Calculated properties

Q: What does r2SCAN+rVV10 give for C16H10AgClN2O4 (space group Pc)?
A: The B/G is 2.76, the longitudinal elastic wave velocity (vl) is 3.38 km/s, the transverse elastic wave velocity vt is 1.67 km/s, the vm is 1.87 km/s, the θD is 258 K and the κL,min is 0.80 W m⁻¹ K⁻¹.

Task: estimate the r2SCAN result for Fe3Co (space group No. 51) (remark: metallic, and in good metals electrons carry most of the heat).
Answer: B/G 1.96, longitudinal elastic wave velocity (vl) 6.35 km/s, transverse elastic wave velocity vt 3.50 km/s, vm 3.90 km/s, θD 515 K and κL,min 1.5 W m⁻¹ K⁻¹

Task: estimate the r2SCAN+U+rVV10 result for CrTa2F12 (space group No. 2).
Answer: B/G 1.72, longitudinal elastic wave velocity (vl) 2.75 km/s, transverse elastic wave velocity vt 1.57 km/s, vm 1.75 km/s, θD 218 K and κL,min 0.58 W m⁻¹ K⁻¹

Task: estimate the r2SCAN+rVV10 result for Ba2CaAl2P4 (space group C2/m).
Answer: B/G 1.62, longitudinal elastic wave velocity (vl) 5.11 km/s, transverse elastic wave velocity vt 2.97 km/s, vm 3.30 km/s, θD 337 K and κL,min 0.72 W m⁻¹ K⁻¹

Task: estimate the r2SCAN result for SrAgSi2 (space group No. 63) (remark: metallic, and in good metals electrons carry most of the heat).
Answer: B/G 1.45, longitudinal elastic wave velocity (vl) 5.21 km/s, transverse elastic wave velocity vt 3.12 km/s, vm 3.46 km/s, θD 372 K and κL,min 0.83 W m⁻¹ K⁻¹

Q: What does r2SCAN give for ordered CuTe0.5Se0.5 (space group No. 160) (remark: metallic, and in good metals electrons carry most of the heat)?
A: The B/G is 7.88, the longitudinal elastic wave velocity (vl) is 3.59 km/s, the transverse elastic wave velocity vt is 1.18 km/s, the vm is 1.35 km/s, the θD is 142 K and the κL,min is 0.42 W m⁻¹ K⁻¹.

Task: estimate the r2SCAN+rVV10 result for PdTe2 (space group No. 62) (remark: metallic, and in good metals electrons carry most of the heat).
Answer: B/G 2.45, longitudinal elastic wave velocity (vl) 3.67 km/s, transverse elastic wave velocity vt 1.89 km/s, vm 2.11 km/s, θD 216 K and κL,min 0.49 W m⁻¹ K⁻¹
Measurements on PdTe2 (layered transition metal dichalcogenide, P-3m1) find a Debye temperature of 212 K (single crystal, calorimetric, relaxation calorimetry).

Q: What does r2SCAN give for Ta3ZnN (space group No. 63) (remark: metallic, and in good metals electrons carry most of the heat)?
A: The B/G is 2.30, the longitudinal elastic wave velocity (vl) is 5.14 km/s, the transverse elastic wave velocity vt is 2.69 km/s, the vm is 3.01 km/s, the θD is 371 K and the κL,min is 1.0 W m⁻¹ K⁻¹.

Task: estimate the r2SCAN result for Dy2Mn3Cu9P7 (space group No. 174) (remark: metallic, and in good metals electrons carry most of the heat).
Answer: B/G 2.04, longitudinal elastic wave velocity (vl) 5.26 km/s, transverse elastic wave velocity vt 2.86 km/s, vm 3.19 km/s, θD 394 K and κL,min 1.0 W m⁻¹ K⁻¹

Q: What does r2SCAN give for ScPd6Cu (space group No. 123) (remark: metallic, and in good metals electrons carry most of the heat)?
A: The B/G is 3.18, the longitudinal elastic wave velocity (vl) is 4.78 km/s, the transverse elastic wave velocity vt is 2.25 km/s, the vm is 2.53 km/s, the θD is 306 K and the κL,min is 0.85 W m⁻¹ K⁻¹.

Q: What does r2SCAN give for CaMg5Au2 (space group No. 71) (remark: metallic, and in good metals electrons carry most of the heat)?
A: The B/G is 2.40, the longitudinal elastic wave velocity (vl) is 3.90 km/s, the transverse elastic wave velocity vt is 2.02 km/s, the vm is 2.26 km/s, the θD is 238 K and the κL,min is 0.55 W m⁻¹ K⁻¹.

Task: estimate the r2SCAN result for TaCrB3 (space group No. 63) (remark: metallic, and in good metals electrons carry most of the heat).
Answer: B/G 1.14, longitudinal elastic wave velocity (vl) 7.60 km/s, transverse elastic wave velocity vt 4.83 km/s, vm 5.31 km/s, θD 760 K and κL,min 2.2 W m⁻¹ K⁻¹

Q: What does r2SCAN give for NaSm3SiS7 (space group No. 173)?
A: The B/G is 1.88, the longitudinal elastic wave velocity (vl) is 5.08 km/s, the transverse elastic wave velocity vt is 2.84 km/s, the vm is 3.16 km/s, the θD is 339 K and the κL,min is 0.78 W m⁻¹ K⁻¹.

Task: estimate the r2SCAN+U result for Ba3Fe2ScO9 (space group No. 164) (remark: metallic, and in good metals electrons carry most of the heat).
Answer: B/G 1.62, longitudinal elastic wave velocity (vl) 6.34 km/s, transverse elastic wave velocity vt 3.69 km/s, vm 4.09 km/s, θD 520 K and κL,min 1.4 W m⁻¹ K⁻¹

Task: estimate the r2SCAN result for CaTiIr2Al (space group No. 119) (remark: metallic, and in good metals electrons carry most of the heat).
Answer: B/G 3.36, longitudinal elastic wave velocity (vl) 4.60 km/s, transverse elastic wave velocity vt 2.13 km/s, vm 2.39 km/s, θD 269 K and κL,min 0.70 W m⁻¹ K⁻¹

Task: estimate the r2SCAN result for MnPd4Au (space group C2/m) (remark: metallic, and in good metals electrons carry most of the heat).
Answer: B/G 3.12, longitudinal elastic wave velocity (vl) 4.38 km/s, transverse elastic wave velocity vt 2.08 km/s, vm 2.34 km/s, θD 280 K and κL,min 0.77 W m⁻¹ K⁻¹

Q: What does r2SCAN give for SrBi(BF4)F6 (space group No. 14)?
A: The B/G is 1.89, the longitudinal elastic wave velocity (vl) is 3.26 km/s, the transverse elastic wave velocity vt is 1.82 km/s, the vm is 2.02 km/s, the θD is 244 K and the κL,min is 0.63 W m⁻¹ K⁻¹.

Q: What does r2SCAN give for Zr4GaC2Sb (space group P-6m2) (remark: metallic, and in good metals electrons carry most of the heat)?
A: The B/G is 1.76, the longitudinal elastic wave velocity (vl) is 5.91 km/s, the transverse elastic wave velocity vt is 3.36 km/s, the vm is 3.73 km/s, the θD is 428 K and the κL,min is 1.0 W m⁻¹ K⁻¹.

Q: What does r2SCAN give for Y2PdPtIn4 (space group Amm2) (remark: metallic, and in good metals electrons carry most of the heat)?
A: The B/G is 2.26, the longitudinal elastic wave velocity (vl) is 4.14 km/s, the transverse elastic wave velocity vt is 2.19 km/s, the vm is 2.44 km/s, the θD is 260 K and the κL,min is 0.60 W m⁻¹ K⁻¹.

Task: estimate the r2SCAN result for Fe2VGa (space group No. 225).
Answer: B/G 1.64, longitudinal elastic wave velocity (vl) 6.03 km/s, transverse elastic wave velocity vt 3.50 km/s, vm 3.88 km/s, θD 502 K and κL,min 1.4 W m⁻¹ K⁻¹

Q: What does r2SCAN+rVV10 give for Nb2PtS6 (space group No. 12) (remark: metallic, and in good metals electrons carry most of the heat)?
A: The B/G is 1.70, the longitudinal elastic wave velocity (vl) is 3.99 km/s, the transverse elastic wave velocity vt is 2.29 km/s, the vm is 2.54 km/s, the θD is 282 K and the κL,min is 0.66 W m⁻¹ K⁻¹.

Q: What does r2SCAN give for VMo4Rh5 (space group Pmmm) (remark: metallic, and in good metals electrons carry most of the heat)?
A: The B/G is 2.01, the longitudinal elastic wave velocity (vl) is 6.52 km/s, the transverse elastic wave velocity vt is 3.57 km/s, the vm is 3.98 km/s, the θD is 488 K and the κL,min is 1.3 W m⁻¹ K⁻¹.

Task: estimate the r2SCAN result for CaIn2O4 (space group Pnma).
Answer: B/G 2.13, longitudinal elastic wave velocity (vl) 6.22 km/s, transverse elastic wave velocity vt 3.35 km/s, vm 3.74 km/s, θD 478 K and κL,min 1.3 W m⁻¹ K⁻¹

Task: estimate the r2SCAN result for Y4IrSe3 (space group Cmmm) (remark: metallic, and in good metals electrons carry most of the heat).
Answer: B/G 1.75, longitudinal elastic wave velocity (vl) 4.36 km/s, transverse elastic wave velocity vt 2.49 km/s, vm 2.76 km/s, θD 283 K and κL,min 0.61 W m⁻¹ K⁻¹